How well do first-principles methods describe CuCN2 (Cmcm)?

Volume. In the lab it is 10.86 Å³/atom (diffraction). Calculations give 11.66 Å³/atom with SevenNet-l3i5 (machine-learned potential), 10.84 Å³/atom with rev-vdW-DF2, 10.89 Å³/atom with r²SCAN, 10.35 Å³/atom with PET-OMat-S (machine-learned potential), 10.57 Å³/atom with r²SCAN+rVV10, 10.54 Å³/atom with r²SCAN+D3(BJ) and 9.901 Å³/atom with GGA-PBEsol.